First-principles data

At the DFT-HSE06 level, a (110) slab of ordered PbS0.2Se0.4Te0.4 in I4mm (8.8 Å film) shows a computed lowest direct bandgap of 1.498 eV.
At the mBEEF level, a neutral Te monovacancy (VTe) in ordered ScTe0.5S0.5 in R3m (28-atom cell, from the pure elements) (remark: doubtful: it includes the strain energy of another functional's geometry) shows a ΔEf of 3.4 eV.
At the DFT-r2SCAN level, a neutral Sn monovacancy (VSn) (4-fold site) in Co3Sn7 in Im-3m (40-atom cell, Co-rich) (remark: doubtful) shows a ΔEf of 0.9 eV.
At the DFT-HSE06 level, Ge substituting for B (site 1 of 4) in Al3B4N6As in R3m (6.25% Ge) shows an electronic density of states near the Fermi level (within about 0.4 eV) of 0.049 states/eV per atom.
At the DFT-r2SCAN level, Ti3Pt2NiSi3 in Imm2 shows a computed bandgap energy of 1.0 eV.
According to DFT-r2SCAN, a neutral S monovacancy (VS) (site 2 of 6) in ordered Hg0.5Zn0.5S in Pm (24-atom cell) has a computed widest gap in the density of states around EF of 0.705 eV and a computed HOMO-LUMO gap of 0.705 eV.
At the DFT-HSE06 level, tetragonal perovskite strontium hafnate shows a formation energy per atom of -3.5 eV atom⁻¹. In the lab, SrHfO3 (monoclinic) shows a formation enthalpy of -1783.6 kJ/mol (298 K).
According to DFT-HSE06, As substituting for S (AsS) (next to 2 Cd and 2 Zn) in ordered Cd0.25Zn0.75S0.5Se0.5 in Amm2 (25% As) has a computed HOMO-LUMO gap of 0.000 eV.
According to DFT-HSE06, a (010) slab of Ca3Ga2Ge4 in C2/m (4.1 Å film) (remark: doubtful: it includes the strain energy of another functional's geometry) has a surface energy γ of 0.9 J m⁻².
According to DFT-HSE06, a (100) slab of LaFe2AlO6 in Imm2 (8.4 Å film) has a largest on-site spin moment of 4.118 Bohr magnetons.
At the DFT-PBEsol level, Eu substituting for Ba (EuBa) in cubic barium disilicide (1 in 8) shows a total spin magnetic moment of the cell of 6.999 Bohr magnetons and a largest on-site spin moment of 6.840 Bohr magnetons.
At the DFT-r2SCAN level, a neutral H interstitial in TaIrCoAl in R3m (32-atom cell) (remark: doubtful: the moment doesn't fit the electron count, so bands are partly filled on this k-mesh) shows a total spin magnetic moment of the cell of 0.777 Bohr magnetons and a largest on-site spin moment of 1.635 Bohr magnetons.
According to rev-vdW-DF2, the (10-10) surface of HfN in P63/mmc (5.4 Å film) has a computed bandgap energy of 0.0 eV. In experiments on bulk HfN (Fm-3m), the band gap is 0 eV (a metal, no gap).
At the HSEsol level, the (10-10) surface of NbCrSi in P-62m (11.4 Å film) (remark: doubtful: it includes the strain energy of another functional's geometry) shows a surface energy γ of 2.4 J m⁻².
According to DFT-PBEsol, BaMg2AuSi in Fmm2 has a cell volume per atom of 24 Å3/atom.
At the DFT-HSE06 level, a (100) slab of Au2Ag3In2 in C2/m (9.6 Å film) (remark: doubtful: it includes the strain energy of another functional's geometry) shows a surface energy γ of 0.8 J m⁻².